DFT results

Crystal	Space group	Functional	Result	lab value
ScNb3Fe8	P-3m1	DFT (r2SCAN)	average volume per atom 13.9 A^3/atom	-
B2 titanium nickelide	-	DFT (r2SCAN)	average volume per atom 13.3 A^3/atom	TiNi (P21/m): volume 13.68 Å³/atom (diffraction)
orthorhombic Sc2SnO4	Immm	r2SCAN+rVV10	average volume per atom 13.5 A^3/atom	-
orthorhombic MgB2C2	Pnnm	r2SCAN+rVV10	ρ_calc 2.54 g/cm³; energy above the convex hull of competing phases -113 meV/atom; atomisation energy per atom 6.19 eV atom⁻¹	-